Calculated properties

When the (0 1 0) surface plane of F₄HgNa₂ (C2/m, #12) (8.5-Å-thick slab) is calculated with PBEsol, the surface energy is 0.4 J/m2.

We ran LDA on the Pt_{Ni} defect (site 1 of 2) in Ni₂P₃Zr₂ (P1̄, #2) (substitution level 1/8) and found that its density of states within about 0.4 eV of the Fermi level is 0.459 states/eV per atom.

When the As_{Se} defect (next to 3 Zr) in Hf₂Se₂Te₄Zr (P3m1, #156) (substitution level 1/8) is calculated with HSE06+D3(BJ), the density of states within about 0.4 eV of the Fermi level is 0.127 states/eV per atom.

When the (1 0 0) surface plane of Pb₄S₅Sn (I4/m, #87) (9.3-Å-thick slab) is calculated with HSE06 (remark: doubtful: the cells may differ in a second way, such as a distortion that only some of them made, so their differences needn't come from the stated change), the calculated band gap is 1.6 eV. As measured, bulk Pb0.8Sn0.2S (alloy, Pnma) has a band gap of 1.22 eV (295 K, diffuse reflectance).

We ran SCAN+rVV10 on PbPd₃ (R3̄m, #166) and found that its density of states within about 0.4 eV of the Fermi level is 0.443 states/eV per atom.

When O₆SnSr₂Ti (Fm3̄m, #225) is calculated with LDA, the calculated band gap is 3.3 eV.

When Rb2RhF6 (P-3m1) is calculated with r2SCAN0 (remark: doubtful), the calculated widest gap near the Fermi level is 3.499 eV.

We ran PBEsol on Cl substituting for S in Mo4GaTe4S4 (I-4m2) (1 in 8) and found that its spin polarisation near the Fermi level is -4.52 %, its net spin moment of the cell is 0.849 μB and its largest spin moment on one atom is 0.167 μB.

When the V_{Ge}⁰ defect (site 8 of 8) in Ge₄Sn (Cm, #8) (30-site supercell) is calculated with r2SCAN+rVV10, the density of states within about 0.4 eV of the Fermi level is 0.207 states/eV per atom.

When the (0 1 0) surface plane of Pd₄Te (Fdd2, #43) (6.6-Å-thick slab) is calculated with TM, the density of states within about 0.2 eV of the Fermi level is 0.765 states/eV per atom.

When the (110) surface of Cu8As (I4/mmm) (10.8 Å film) is calculated with SCAN+rVV10, the calculated band gap is 0.0 eV.

When the Hf_{La} defect in Al₃LaO₆ (C2/c, #15) (substitution level 1/4) is calculated with SevenNet-0 (machine-learned potential), the substitution energy is 1.5 eV.

We ran PBEsol on the (100) surface of RhCo (I41/amd) (7.2 Å film) and found that its density of states within about 0.2 eV of the Fermi level is 1.678 states/eV per atom, its spin polarisation near the Fermi level is -23.56 % and its largest spin moment on one atom is 1.881 μB.

We ran MACE-MPA-0 (machine-learned potential) on the Fe_{Pt} defect (site 5 of 7) in Ag₅Pt₇ (Cm, #8) (substitution level 1/21) and found that its substitution energy is -0.2 eV.

We ran r²SCAN on the Hf_{Nb} defect in scheelite lanthanum niobate (with 12.5% hafnium) and found that its net spin moment of the cell is 1 μB and its largest spin moment on one atom is 0.119 μB.

We ran HSE06 on a neutral Te-on-Se antisite in Pb2SeTe (P4/nmm) (32-atom cell) and found that its calculated widest gap near the Fermi level is 0.758 eV and its calculated gap between filled and empty levels is 0.758 eV. In experiments on undoped PbSe0.5Te0.5 (alloy, Fm-3m), the band gap is 0.3 eV (300 K, optical gap).

We ran optPBE-vdW on the Pd_{Au} defect (site 1 of 2) in Ag₁₂Au₃Cu (P4/mmm, #123) (substitution level 1/6) (remark: doubtful: it includes the strain energy of another functional's geometry) and found that its substitution energy is 0.0 eV.

When the (0 0 1) surface plane of Pt₈Sn (I4/mmm, #139) (7.9-Å-thick slab) is calculated with HSE12s (remark: doubtful: it includes the strain energy of another functional's geometry), the surface energy is 1.8 J/m2.

We ran r²SCAN on the Ti_{La}⁰ defect in FeLaO₆Ti₂ (R3, #146) (40-atom simulation cell, with respect to the elemental phases) and found that its formation energy is 2.2 eV.

When the Si_{As} defect in AsB₄PSb₂ (R3m, #160) (substitution level 1/4) is calculated with r²SCAN, the lattice constant a is 3.499 Å, the lattice constant c is 34.57 Å, the mean distance from the doped site to its 4 nearest neighbours is 2.066 Å and the change in volume per atom is -0.566 %.

When the Bᵢ⁰ defect in Cu₂O₈Sr₅ (I4/mmm, #139) (45-site supercell) is calculated with r²SCAN (remark: doubtful: the moment doesn't fit the electron count, so bands are partly filled on this k-mesh), the net spin moment of the cell is 0.778 μB and the largest spin moment on one atom is 0.206 μB.

We ran vdW-DF3-opt1 on the (0 1 0) surface plane of AsBa₂HgSb (P2₁/m, #11) (14.1-Å-thick slab) and found that its electron affinity is 3.2 eV.

When Mo6Cr7 (R-3m) is calculated with r2SCAN+SOC, the density of states within about 0.4 eV of the Fermi level is 1.043 states/eV per atom.

When AuIn₆Pd₅ (P2/m, #10) is calculated with r2SCAN+SOC, the density of states within about 0.4 eV of the Fermi level is 0.312 states/eV per atom.